Ag2Cu2AlInGa2Se4Te4 (C2)
functional: DFT (r2SCAN)
theoretical band-gap energy: 0.62 eV

NiN4H6O4 (C2/m, #12), pressurized to 2 GPa
functional: vdW-DF-cx
theoretical band-gap energy: 1.26 eV

NbPt4S6Se4 (P3m1)
functional: hybrid DFT (HSE06)
theoretical band-gap energy: 0.00 eV

CaAu2GeS2Se2 (C2), -2.4% biaxial strain in the (100) plane
functional: r2SCAN+D3(BJ)
theoretical band-gap energy: 1.42 eV

Ti2GaC (R3m), -2% uniaxial strain along [1-100]
functional: HISS+SOC
theoretical band-gap energy: 0.00 eV

Cu6Pt (R-3, #148)
functional: HISS
theoretical band-gap energy: 0.00 eV

GdOCl (P4/nmm, #129)
functional: hybrid DFT (HSE06)
theoretical band-gap energy: 5.98 eV

Ga2Te5 (Cmc21, #36)
functional: r2SCANh
theoretical band-gap energy: 1.40 eV
observed: Ga2Te5 (I4/m): smallest direct gap = 1.36 eV (film, optical absorption corrected for scattering)

BaYLiSe3 (P21/m)
functional: B1WC
theoretical band-gap energy: 2.28 eV

SnSrSb2O8 (C2/m, #12)
functional: QSGW
theoretical band-gap energy: 4.99 eV

ReMoTiTe6 (Cm, #8)
functional: BEEF-vdW
theoretical band-gap energy: 0.00 eV

AlAsS2 (P2/c)
functional: hybrid DFT (HSE06)
theoretical band-gap energy: 0.00 eV

MgMnMo2O8 (P2), +1% biaxial strain in the (010) plane
functional: hybrid DFT (HSE06)
theoretical band-gap energy: 2.65 eV

Pb8SSe7 (P-6m2)
functional: DFT (PBEsol)
theoretical band-gap energy: 1.03 eV

In3PtPd2Zr3 (P-62m, #189), lattice fixed to that of Ti3Pd2PtIn3
functional: HISS
theoretical band-gap energy: 0.00 eV

ZnHgMg2S4 (P3m1, #156)
functional: hybrid DFT (HSE06)
theoretical band-gap energy: 2.16 eV